DFT results

r2SCAN predicts that MnPd2Pt9 (P4/mmm) (on the lattice of MnCo2Pt9) has a shear sound speed (polycrystalline) of 2.083 km/s and a θD from the mean sound velocity of 285.6 K. PET-OMAD-S (machine-learned potential) predicts that Rh3Ir5 (No. 119) has a shear modulus (VRH average) of 227.8 GPa, a Hill-averaged Young's modulus of 562.1 GPa, an elastic stiffness c11 of 601.5 GPa, an elastic stiffness c12 of 225.7 GPa, an elastic stiffness c13 of 226.9 GPa and an elastic stiffness c33 of 600.9 GPa. HSE12s gives Cs2Te5 (C2/m) a calculated band gap Eg of 1.21 eV. LDA predicts that UPdSb2 (No. 129) has a magnetic moment of 0.00 μ_B/atom. MS0 predicts that Nb3Mo3Ni2 (No. 99) has a heat of formation of 0.06 eV/atom. PBEsol gives Sc4H11F (No. 8) a compression modulus of 103 GPa. r2SCAN predicts that Hg5Se4Te (No. 160) (ε_biax = -3% in the (0001) plane) has a cell volume per atom of 29.8 Å^3/atom. MVS gives CoPtNiSi3 (No. 25) (-3.6% strain along [100], no Poisson relaxation) a mean density of states in a window of roughly ±0.2 eV centred on EF of 0.507 states/eV per atom. r2SCAN predicts that FeCo2B (No. 62) (ε_biax = -1.2% in the (010) plane) has a mean density of states in a window of roughly ±0.4 eV centred on EF of 0.644 states/eV per atom, a DOS spin polarization near EF of -57.00 %, a largest local magnetic moment (spin contribution) of 2.813 Bohr magnetons, an E(ε) − E(0) of 2.943 meV/atom and an average in-plane normal stress (+ tensile, − compressive) of -4.330 GPa. r2SCAN predicts that TlPbI3 (Pnma) has a me* of 0.35 m_0. PBEsol gives IrCo5Ni (No. 65) (ε_biax = +2% in the (100) plane) a cell length a of 3.470 Å, a cell length b of 24.98 Å, a lattice constant c of 3.600 Å, a density ρ of 11.61 g/cm^3, an average nearest-neighbor distance of 2.459 Å and a smallest first-neighbour distance of cobalt of 2.430 Å. PBEsol+DMFT gives FeInO4 (No. 14) a largest long-lived d-shell local moment in the paramagnetic state of 2.899 Bohr magnetons and a maximum short-time (τ = 0) d-shell moment of 3.162 Bohr magnetons. rMS-RPBEl gives Sc4Si5Ge3 (Cm) (remark: doubtful: it includes the strain energy of another functional's geometry) a heat of formation of -0.49 eV/atom. PBEsol gives WCo3 (No. 223) (ferromagnetically ordered) a magnetic moment of 0.67 μ_B/atom. PBEsol predicts that AuPd4In (No. 65) has a θD from the mean sound velocity of 265.7 K. PBEsol predicts that CsUTiTe5 (No. 51) (ε_biax = +0.8% in the (001) plane) has a magnetic moment of 0.23 μ_B/atom. PBEsol predicts that Cr2TiW2N5 (No. 156) (P3m1 ordered phase, 5% dissimilar pairs) has a cell volume per atom of 9.2 Å^3/atom. PBEsol+DMFT gives HfTaNbWC4 (No. 8) (-1.5% [001] uniaxial strain) a largest long-lived d-shell local moment in the paramagnetic state of 0.056 Bohr magnetons, a maximum short-time (τ = 0) d-shell moment of 1.655 Bohr magnetons and a quasiparticle mass enhancement factor m*/mb of 1.016. SevenNet-l3i5 (machine-learned potential) predicts that IrGe4 (No. 152) (-1% [11-20] uniaxial strain) has an E(ε) − E(0) of 0.302 meV/atom and a σ (uniaxial, tension positive) of -0.537 GPa. GW (G0W0@r2SCAN) gives Ba2SrZr2SnO9 (P-3m1) a calculated band gap Eg of 5.69 eV. PET-OMat-S (machine-learned potential) predicts that NbMn4Mo5 (No. 123) has a softest optical mode frequency at q = 0 (negative if unstable) of 56.73 cm⁻¹. LDA gives Ba4SbAsBr2 (I-4m2) (on the lattice of Sr4SbAsBr2) a calculated band gap Eg of 0.00 eV. r2SCAN+rVV10 predicts that alpha-plumbous oxide (+2% strain along [100], no Poisson relaxation) has an average nearest-neighbor distance of 2.319 Å, a smallest first-neighbour distance of lead of 2.319 Å and a longest Pb–X distance (X = first-shell neighbor) of 2.332 Å. PBEsol+D3(BJ) predicts that Ba2Mg4GaSn3 (No. 115) (remark: doubtful: it includes the strain energy of another functional's geometry) has a heat of formation of -0.50 eV/atom. Experiment gives NbPd3 (I4/mmm) a volume of 15.01 Å³/atom (diffraction). PET-OMAD-S (machine-learned potential) gives D022 NbPd3 (I4/mmm) a cell volume per atom of 15.0 Å^3/atom. PET-OMat-S (machine-learned potential) gives MnCoCdSi (No. 99) (ε_biax = +3.6% in the (100) plane) a cell volume per atom of 14.2 Å^3/atom. PBEsol gives MnFe11Ir4 (No. 221) a magnetic moment of 2.11 μ_B/atom. WC gives MnCoAl2 (No. 123) a μ_orb of the most magnetic element of 0.024 Bohr magnetons. optB88-vdW+SOC predicts that TiRe3S4Se4 (No. 156) has a mean density of states in a window of roughly ±0.4 eV centred on EF of 0.710 states/eV per atom. TASK predicts that Si3GeO8 (No. 121) has a me* of 0.60 m_0. WC gives TlAlF6 (No. 148) a me* of 0.67 m_0. MACE-MPA-0 (machine-learned potential) predicts that Mg4SnSe5 (R-3m) has an elastic stiffness c44 of 39.16 GPa, a Poisson's ratio (Voigt–Reuss–Hill average) of 0.254, an aggregate compressional wave velocity VP of 4.788 km/s, a shear sound speed (polycrystalline) of 2.750 km/s and a θD from the mean sound velocity of 323.0 K.